First-principles data

## Hg5S4Te in R3m
MACE-MPA-0+D3(BJ) (machine-learned potential) results
elastic constant C44: 8.14 GPa
Poisson's ratio (Hill average): 0.399
longitudinal speed of sound in a polycrystal: 2.892 km/s
transverse speed of sound in a polycrystal: 1.186 km/s
elastic Debye temperature: 131.8 K

## orthorhombic In₃SbS₂ in Fmmm
PET-OMAD-S (machine-learned potential) results
volume: 24 Å³ per atom

## tetragonal GaMnLa in P4/nmm
DFT (PBEsol) results
remark: not the ground state
density: 6.915 g/cm³
mean distance to the nearest neighbour: 2.710 Å
lattice constant a: 4.195 Å
lattice constant c: 7.191 Å
mean distance from the Ga site to its 4 nearest neighbours: 2.508 Å

## cubic Ga₁₂Mn in Im-3
DFT (PBEsol) results
bulk modulus: 76 GPa

## rhombohedral SiO₂ in R32, at 5 gigapascals
DFT (PBEsol) results
remark: without LO-TO splitting
highest zone-center phonon frequency: 1177 cm⁻¹
experiment: SiO2 (rutile (stishovite), P42/mnm) at ambient pressure: highest zone-centre phonon = 967 cm⁻¹ (Raman scattering)

## orthorhombic ZnCaSrTe₃ in Cmcm
DFT (r2SCAN) results
static dielectric constant: 13

## rhombohedral AgKF₆ in R-3m
DFT-LDA results
remark: doubtful
mean electron effective mass: 2.30 electron masses

## tetragonal Cd₂GeS₄ in I-4, constrained to the Cd₂GeSe₄ lattice
hybrid DFT (HSE06) results
calculated band gap: 2.4 eV

## tetragonal ZnRhSr in P4/nmm
rMS-RPBEl results
density of states within about 0.2 eV of the Fermi level: 0.499 states/eV per atom

## orthorhombic Cu₂AgNi₂Pd in Cmmm
DFT (r2SCAN) results
density of states within about 0.2 eV of the Fermi level: 0.793 states/eV per atom
spin polarisation near the Fermi level: -65.72 %
largest spin moment on one atom: 0.547 μB

## cubic Fe₄NbSc in F-43m
hybrid DFT (HSE06) results
bulk modulus: 131 GPa

## Ti3C2N in P-3m1
DFT (PBEsol) results
resistivity at 300 K: 12 μΩ cm

## orthorhombic PtNa₂Se₂ in Cmc2₁, uniaxial [010] strain of -1.2%
r2SCAN+rVV10 results
calculated band gap: 1.1 eV

## orthorhombic InOCl in Pmmn
PBEsol+D3(BJ) results
calculated band gap: 2.3 eV

## tetragonal ordered Ge₀.₂₅Si₀.₇₅ in P-4m2, at 3 gigapascals
DFT-LDA results
volume: 20 Å³ per atom

## orthorhombic AlIn₄N₃Sb₂ in Imm2
DFT (PBEsol) results
formation energy: 0.0 eV per atom